Computed values

ZrTi3Si8 (space group C222) was studied in DFT-PBE, where its lattice constant a equals 8.392 Å, its lattice constant b equals 8.680 Å and its lattice constant c equals 4.882 Å. Within DFT-PBE, Si (space group P-1) is found to have a lattice constant a of 3.869 Å, a lattice constant b of 6.372 Å and a lattice constant c of 7.228 Å. Within DFT-PBEsol, Sb_Te in CsAuTe (space group Pmma) ((001)-oriented, in-plane biaxial strain of -2.4%, 1 of 8 sites doped) is found to have a lattice constant a of 5.781 Å, a lattice constant b of 5.259 Å, a lattice constant c of 7.417 Å and a change in volume per atom of 0.371 %. In3AlP3Sb (space group Amm2) was studied in DFT-PBE, where its lattice constant a equals 4.269 Å, its lattice constant b equals 8.478 Å and its lattice constant c equals 12.04 Å. Within DFT-PBEsol, Al6SbP2As3 (space group P31m) is found to have a lattice constant a of 6.942 Å, a lattice constant c of 6.586 Å, a density of 3.445 g/cm³, a mean distance to the nearest neighbour of 2.426 Å and a shortest distance between two atoms of 2.372 Å. Sc2GaAlO6 (space group Cm) was studied in DFT-r2SCAN, where its lattice constant a equals 11.79 Å, its lattice constant b equals 3.055 Å and its lattice constant c equals 6.360 Å. Within DFT-PBE, Ga substituting for Sn (site 1 of 2) in Ni2CuSn (space group Amm2) (1 in 8) is found to have a lattice constant a of 4.290 Å, a lattice constant b of 5.325 Å, a lattice constant c of 9.291 Å, a mean distance from the doped site to its 12 nearest neighbours of 2.616 Å and a change in volume per atom of -1.462 %. Within PBE+D3(BJ), SiSe2 (silicon diselenide) (space group C2/c) is found to have a lattice constant a of 11.14 Å, a lattice constant b of 5.859 Å and a lattice constant c of 5.838 Å. zincblende gallium(III) nitride was studied in DFT-PBEsol, where its lattice constant a equals 4.500 Å. Measurements on it find a = 4.502 Å (zincblende, grown from Na-Ga melt). rhombohedral BTO (space group R3m) was studied in DFT-PBEsol, where its lattice constant a equals 5.649 Å and its lattice constant c equals 6.944 Å. Experimentally, it has a = 5.654, c = 6.954 Å (diffraction). Zr_Nb in gamma′-NbCo3 (site fraction 1/8) was studied in DFT-PBEsol, where its lattice constant a equals 3.592 Å, its mean distance from the doped site to its 12 nearest neighbours equals 2.577 Å and its change in volume per atom equals 0.802 %. Within DFT-PBE, As_Se in a sheet of GaSe (gallium(II) selenide) (site fraction 1/18) is found to have a lattice constant a of 3.836 Å, a height between the outermost atoms of 4.834 Å, a mean distance from the doped site to its 3 nearest neighbours of 2.431 Å and a change in area per atom of 1.024 %. Ge substituting for N in nitratine (NaNO3) (space group R-3c) (25% Ge) was studied in DFT-PBEsol, where its lattice constant a equals 5.181 Å, its lattice constant c equals 16.84 Å, its mean distance from the doped site to its 3 nearest neighbours equals 1.705 Å and its change in volume per atom equals 4.318 %. Within DFT-r2SCAN, Bi_Te in PtTe2 (platinum ditelluride) (space group P-3m1) (site fraction 1/18) is found to have a lattice constant a of 4.054 Å, a lattice constant c of 5.530 Å, a mean distance from the doped site to its 3 nearest neighbours of 2.803 Å and a change in volume per atom of 0.696 %. Within DFT-PBEsol, KLuF4 (potassium lutetium tetrafluoride) (space group R-3m) is found to have a lattice constant a of 3.865 Å and a lattice constant c of 20.69 Å. Y2Sc3InN6 (space group C2/m) was studied in DFT-r2SCAN, where its lattice constant a equals 17.08 Å, its lattice constant b equals 3.308 Å and its lattice constant c equals 5.742 Å. Within DFT-PBE, Pb substituting for In in chalcopyrite CuInS2 (space group I-42d) (1 in 8) is found to have a lattice constant a of 5.603 Å, a lattice constant c of 11.31 Å, a mean distance from the doped site to its 4 nearest neighbours of 2.729 Å and a change in volume per atom of 1.616 %. Within r²SCAN+D3(BJ), ZrSSe (space group C2/m) is found to have a lattice constant a of 13.60 Å, a lattice constant b of 3.730 Å, a lattice constant c of 6.449 Å, a density of 4.627 g/cm³, a mean distance to the nearest neighbour of 2.596 Å and a β of the conventional cell of 117.4 °. Within DFT-PBE, NaAuF4 (sodium tetrafluoroaurate) (space group I4/mcm) is found to have a lattice constant a of 5.798 Å and a lattice constant c of 10.71 Å. In experiments on it, a = 5.64, c = 10.49 Å (powder diffraction). Within DFT-PBE, a freestanding sheet of InTe (indium monotelluride) is found to have a lattice constant a of 4.362 Å, a mean distance to the nearest neighbour of 2.844 Å, a height between the outermost atoms of 5.586 Å and a mean distance from Te to its 3 nearest neighbours of 2.875 Å. I substituting for Se in rock-salt PbSe (space group Fm-3m) (1 in 16) was studied in DFT-r2SCAN, where its lattice constant a equals 6.219 Å, its mean distance from the doped site to its 6 nearest neighbours equals 3.295 Å and its change in volume per atom equals 1.832 %. Within DFT-PBE, N_O (site 5 of 6) in Zn3Ga2O6 (space group R3m) (dopant: N, 16.7%) is found to have a lattice constant a of 3.236 Å, a lattice constant c of 42.59 Å, a mean distance from the doped site to its 4 nearest neighbours of 2.094 Å and a change in volume per atom of 0.943 %. Within DFT-PBE, Al_Ti (site 4 of 4) in TiO2 (titania) (space group C2) (dopant: Al, 25%) is found to have a lattice constant a of 8.749 Å, a lattice constant b of 13.57 Å, a lattice constant c of 5.603 Å, a mean distance from the doped site to its 4 nearest neighbours of 1.766 Å and a change in volume per atom of 1.163 %. Sr substituting for Ca in CaB6 (space group Pm-3m) (1 in 4) was studied in DFT-r2SCAN, where its lattice constant a equals 4.152 Å, its mean distance from the doped site to its 24 nearest neighbours equals 3.055 Å and its change in volume per atom equals 0.980 %. Within DFT-PBEsol, TiRh (space group P-6m2) is found to have a lattice constant a of 2.856 Å, a lattice constant c of 4.129 Å, a density of 8.585 g/cm³, a mean distance to the nearest neighbour of 2.642 Å and a shortest distance between two atoms of 2.642 Å. Measurements on TiRh (phase not stated) find a density of 8.31 g/cm³. Within DFT (LDA), S_Se (next to 1 Hf and 2 Ta) in a sheet of HfTaPtSe6 (site fraction 1/18) is found to have a lattice constant a of 3.584 Å, a lattice constant b of 18.19 Å, a height between the outermost atoms of 3.330 Å, a mean distance from the doped site to its 3 nearest neighbours of 2.448 Å and a change in area per atom of -0.258 %. Within DFT-PBEsol, Pb_In in In2GaAlSb4 (space group Pmm2) (site fraction 1/8) is found to have a lattice constant a of 4.502 Å, a lattice constant b of 8.956 Å, a lattice constant c of 6.371 Å, a mean distance from the doped site to its 4 nearest neighbours of 2.928 Å and a change in volume per atom of 1.518 %. Within DFT-PBEsol, wurtzite mercuric telluride is found to have a lattice constant a of 4.597 Å, a lattice constant c of 7.543 Å, a density of 7.897 g/cm³, a mean distance to the nearest neighbour of 2.818 Å and a shortest distance between two atoms of 2.818 Å. When HgTe (F-43m) is measured, the density is 8.079 g/cm³ (single crystal, 290 K). α-quartz germania was studied in DFT-PBEsol, where its lattice constant a equals 4.980 Å, its lattice constant c equals 5.717 Å, its density equals 4.245 g/cm³, its mean distance to the nearest neighbour equals 1.769 Å and its shortest distance between two atoms equals 1.769 Å. As measured, it has a = 4.984, c = 5.648 Å (α-quartz type) and a density of 4.25 g/cm³ (hexagonal, 298 K). Se_Cl in Cu3TeS3Cl (space group R3m) (site fraction 1/4) was studied in DFT-r2SCAN, where its lattice constant a equals 7.361 Å, its lattice constant c equals 10.25 Å, its mean distance from the doped site to its 3 nearest neighbours equals 2.362 Å and its change in volume per atom equals 0.282 %. Zr_Ti in MgB2TiO6 (space group R-3) (site fraction 1/4) was studied in DFT-PBE, where its lattice constant a equals 4.716 Å, its lattice constant c equals 14.93 Å, its mean distance from the doped site to its 6 nearest neighbours equals 2.104 Å and its change in volume per atom equals 2.180 %. Al_Si in ThCo2Si2 (space group I4/mmm) (site fraction 1/10) was studied in DFT-PBEsol, where its lattice constant a equals 3.996 Å, its lattice constant c equals 9.618 Å, its mean distance from the doped site to its 5 nearest neighbours equals 2.408 Å and its change in volume per atom equals 0.741 %.